K2PuCl5 (Pnma): theory against experiment

Volume: expt.: 27.54 Å³/atom (diffraction) | calculated: r²SCAN+U 27.85 Å³/atom; r²SCAN+rVV10 26.77 Å³/atom